At the HSE06 level, tellurium dioxide (Fdd2) (ε_biax = +3% in the (001) plane) shows a calculated lowest direct band-gap energy E_dir of 4.855 eV. In the lab, unstrained TeO2 (alpha-TeO2 (paratellurite), P41212) shows a smallest direct gap of 3.79 eV (powder, diffuse reflectance spectroscopy).
According to r2SCAN, Si₅GeSn₄ (I4̄m2) has a calculated lowest direct band-gap energy E_dir of 0.465 eV.